DFT results

r2SCAN+rVV10 gives KCuZrSe3 in Cmcm a net moment of 0.0 μB/atom.
r2SCAN+rVV10 gives Y3Ge3H2 in Cmcm a density of 5.88 g/cm³, an energy above competing phases of 14 meV/atom, a cohesive energy of 4.61 eV/atom and a states at Fermi level of 0.31 per eV per atom.
r2SCAN+rVV10 with independent particles and HSE06's gap, at 1550 nm gives YScCl3 in C2/m (gap: HSE06, wavelength: 1550, thickness: 500) a refractive index at 1550 nm, if that lies below the direct gap of 2.93 and a birefringence at 1550 nm, if that lies below the direct gap of 0.225.
PBE predicts that CsTiCuAs2 in I-4m2 has a net moment of 0.0 μB/atom.
strained cells' levels (r2SCAN, without spin-orbit coupling) gives CuBe2BS4 in I-42m (temperature: 300, bands: hse06, carriers: holes, doping: 19) a holes' deformation potential of 2.0 eV.
PBEsol predicts that YPd2Bi in Fm-3m (compare: mixture) has a volume in PBEsol of 19.93 Å³ per atom and a formation energy in PBEsol of -0.759 eV per atom.
r2SCAN predicts that SmTh in Fd-3m has a volume of 33 Å³/atom.
r2SCAN+rVV10 gives RbAu2NbS4 in I222 an energy of formation of -0.8 eV/atom.
r2SCAN+rVV10 predicts that Hf2InN in P6_3/mmc has a volume of 17 Å³/atom.
HSE06 gives CuScO2 in R-3m a volume of 11 Å³/atom. In the lab, it shows a volume of 12.75 Å³/atom (diffraction).
r2SCAN predicts that Ta2WSi6 in C222 has a width of the hyperbolic range of photon energy of 0.00 eV, a chroma C* of 2, a lightness L* of 77, a redness a* of -1, a yellowness b* of -1 and a share of sunlight that a flat surface absorbs of 51 %.
r2SCAN predicts that LiAlF4 in Cmc2_1 has a density of 2.81 g/cm³, an energy above competing phases of 53 meV/atom and a cohesive energy of 5.05 eV/atom.
r2SCAN predicts that NaOH in Cmcm has a computed band gap of 4.3 eV.
r2SCAN+rVV10 predicts that KCd4P3 in R-3m has a density of 5.02 g/cm³, an energy above competing phases of -32 meV/atom and a cohesive energy of 2.40 eV/atom.
r2SCAN predicts that LiP5 in Amm2 has a volume of 23 Å³/atom. In experiments on LiP5 (Pna21), the volume is 18.74 Å³/atom (diffraction).
HSE06 predicts that HgIn2S4 in I-4 has a net moment of 0.0 μB/atom.